Calculated properties

Formula  Symmetry  Case  Method  Remark  Result  experiment
tetragonal SnPd5Ge  P4/mmm, tetragonal  -  SCAN  -  electronic density of states near the Fermi level (within about 0.2 eV) 0.163 states/eV per atom  -
hexagonal SnAuCu6  P-6m2, hexagonal  -  GGA-PBEsol  -  lowest zone-centre optic mode frequency (negative when imaginary) 74.14 cm-1  -
monoclinic Ga3Al3Ag8  Pm, monoclinic  Pm order with 42% unlike pairs  rMS-RPBEl  -  electronic density of states near the Fermi level (within about 0.4 eV) 0.281 states/eV per atom  -
ε-tellurium(IV) iodide  -  +2.25% uniaxial strain along [001]  r2SCAN+D3(BJ)  doubtful  orientationally averaged effective hole mass (harmonic average) 1.325 m_0  -
monoclinic Au3CuRb4O8  Cm, monoclinic  at 2 GPa  MN15  -  computed min. direct gap 4.483 eV  -
CoNiV2Sb4  P-3m1  +0.75% biaxial strain in the (0001) plane  PBEsol+DMFT  -  maximum dynamically screened moment of a d shell in the paramagnetic state 0.756 μ_B; largest instantaneous d-shell moment m_inst 2.147 μ_B; mass enhancement m*/m 1.580  -
C15 Fe2Hf  -  -  HSE  -  net spin moment 1.33 μB/atom  net moment 1.12 μB/atom (at 4.2 K)
monoclinic Ni2Au2TeO6  C2/m, monoclinic  on the lattice of Ag2Ni2TeO6  HSE  -  electronic density of states near the Fermi level (within about 0.4 eV) 0.135 states/eV per atom; degree of spin polarisation around E_F 28.99 %; highest spin moment of any atom 1.706 μ_B  -
Ni2Co5Cu  Cmmm  on the lattice of Pt2Co5Cu  HSE  -  net spin moment 1.46 μB/atom  -
tetragonal Sb2GaP2As  I4mm, tetragonal  -  r²SCAN  -  E_form 0.09 eV atom⁻¹  -
orthorhombic NiGe3S4  Pmmm, orthorhombic  -  GGA-PBEsol  -  volume per atom 16.9 A^3/atom  -
cubic FeMnCs2C6N6  Fm-3m, cubic  -  mBEEF  -  net spin moment 0.31 μB/atom  -
CuAu-type GaInP2  -  +1.2% biaxial strain in the (001) plane  GW (G0W0@PBEsol)  -  computed bandgap 1.53 eV  unstrained GaInP2 (phase not stated): band gap 1.86 eV (lattice-matched to GaAs; varies with ordering)
C2N4O4S3  C2/c  at 3 GPa  r2SCAN+D3(BJ)  -  electron band mass 2.45 m_0  -
triclinic Au2VTa3  P1, triclinic  -  r²SCAN  -  E_form -0.06 eV atom⁻¹  -
monoclinic C8H10N2O3  Cc, monoclinic  at 8 GPa  r2SCAN+D3(BJ)  -  volume per atom 7.0 A^3/atom  C8H10N2O3 (Cc) at ambient pressure: volume 10.17 Å³/atom (223 K, diffraction)